Computed values

crystal  space group  case  functional  remark  result  expt.
Sr3InCrO6  R-3c  Tl substituting for In, 1 in 4  vdW-DF2  not the ground state  M<sub>tot</sub> per cell 12 μ_B; highest spin magnetic moment among all atomic sites 2.632 μ_B  -
Ni<sub>4</sub>Ga<sub>3</sub>Ge (nickel gallium germanide)  R3, no. 146  -  DFT (r2SCAN)  -  DOS near E<sub>F</sub> (about ±0.4 eV) 0.275 states/eV per atom  -
CdHgZn3Te5  R3m  (11-20) surface, 6.6 Å film  r²SCAN+D4  -  specific surface energy 0.35 J/m2  -
In<sub>4</sub>Al<sub>2</sub>N<sub>3</sub>P<sub>3</sub>  Cm, no. 8  -  HSEsol  -  DOS near E<sub>F</sub> (about ±0.4 eV) 0.064 states/eV per atom  -
HfNbTi<sub>2</sub>C<sub>4</sub> (hafnium niobium titanium carbide)  Cm, no. 8  -  DFT (r2SCAN)  -  V/N 11.0 A^3/atom  -
LaZnGa<sub>3</sub> intermetallic  P-1, no. 2  neutral missing Ga atom (V<sub>Ga</sub>) (5-fold site), supercell of 30 atoms  hybrid DFT (HSE06)  -  DOS near E<sub>F</sub> (about ±0.4 eV) 0.281 states/eV per atom  -
Sn<sub>3</sub>Ge<sub>7</sub>Si<sub>2</sub>  Cm, no. 8  -  DFT (r2SCAN)  -  lattice constant a 13.76 Å; b lattice parameter 4.138 Å; c lattice constant 11.73 Å  -
FeCo<sub>3</sub> intermetallic  R-3m, no. 166  -  DFT (r2SCAN)  -  DOS near E<sub>F</sub> (about ±0.2 eV) 0.717 states/eV per atom; mean magnitude of the group velocity on the Fermi surface 4.146 10⁵ m/s; spin polarization P close to the Fermi level -64.44 %; highest spin magnetic moment among all atomic sites 2.842 μ_B  -
Hf<sub>6</sub>Fe<sub>5</sub>Ni intermetallic  Immm, no. 71  (001) surface, t<sub>film</sub> = 19.8 Å  HISS  -  theoretical energy gap 0.00 eV  -
chalcopyrite silver aluminum selenide  I-42d, no. 122  Ge substitutional on Se (Ge<sub>Se</sub>), substitution level 1/16  DFT-LDA  -  theoretical width of the largest electronic gap close to E<sub>F</sub> 0.436 eV; theoretical highest occupied to lowest unoccupied eigenvalue gap 0.436 eV  undoped AgAlSe2 (I-42d): band gap = 2.55 eV
Ti<sub>4</sub>SnN<sub>2</sub>O  P-6m2, no. 187  -  SevenNet-l3i5 (machine-learned potential)  -  V/N 12.5 A^3/atom  -
Ta<sub>5</sub>W<sub>4</sub> intermetallic  I4/mmm, no. 139  -  hybrid DFT (HSE06)  -  theoretical energy gap 0.00 eV  -
HfPdSi  P-62m  -  PET-OMat-S (machine-learned potential)  -  compression modulus 160 GPa  -
CrAl<sub>2</sub> intermetallic  -  (001) surface slab, roughly 12 Å in thickness, outermost Al sites occupied by Ga  DFT (PBEsol)  -  work function 4.61 eV  -
AlGaTe5  Cmc21  -  DFT-LDA  doubtful: it includes the strain energy of another functional's geometry  formation energy per atom -0.23 eV/atom  -
Hf5Te4  I4/m  -  MS-PBEl  -  DOS near E<sub>F</sub> (about ±0.4 eV) 0.564 states/eV per atom  -
hexagonal tantalum diboride(10-11) surface  -  t<sub>film</sub> = 16.6 Å  r²SCAN+SOC  -  work function 4.41 eV  TaB2 (P6/mmm): work function = 4.06 eV (extrapolated to 0 K from linear high-temperature dependence)
MnCo<sub>3</sub>Ni<sub>6</sub> intermetallic  P2<sub>1</sub>/m, no. 11  -  hybrid DFT (HSE06)  doubtful: it includes the strain energy of another functional's geometry  formation energy per atom -0.12 eV/atom  -
Ba<sub>2</sub>YTaO<sub>6</sub> (barium yttrium tantalate)  I4/m, no. 87  (100) surface, t<sub>film</sub> = 8.9 Å  DFT (r2SCAN)  -  electron affinity (EA) 1.84 eV  -
MoW<sub>2</sub>FeS<sub>4</sub> (molybdenum tungsten iron sulfide)  P-1, no. 2  -  MACE-MPA-0 (machine-learned potential)  -  Voigt–Reuss–Hill shear modulus 42.69 GPa; VRH-averaged elastic modulus E 111.0 GPa; maximum phonon frequency at Γ (simulation cell) 371.4 1/cm; formation energy referenced to the P-1 phases of Mo<sub>3</sub>FeS<sub>4</sub> and W<sub>3</sub>FeS<sub>4</sub> -1.035 meV/atom; Poisson's ratio (Hill) 0.300; longitudinal sound velocity v<sub>l</sub> (polycrystalline) 4.333 km/s  -
Zr8C3N5  Cm  neutral Zr vacancy (site 3 of 8), 48-atom cell, from the pure elements  DFT (r2SCAN)  -  defect formation enthalpy ΔH<sub>f</sub> 5.27 eV  -
Pt<sub>2</sub>PdGe<sub>4</sub> (platinum palladium germanide)  R-3m, no. 166  (11-20) surface, t<sub>film</sub> = 9.9 Å  DFT-LDA  -  work function 4.91 eV  -
Th<sub>3</sub>NpO<sub>4</sub>Se<sub>4</sub>  I4mm, no. 107  -  MACE-MPA-0 (machine-learned potential)  -  polycrystalline transverse sound velocity 2.206 km/s; Debye characteristic temperature from elastic data 276.3 K  -
SrAu<sub>2</sub>SiSe<sub>4</sub>(100) surface  I222, no. 23  t<sub>film</sub> = 13.1 Å  r²SCAN+D4  -  electron affinity (EA) 3.63 eV  -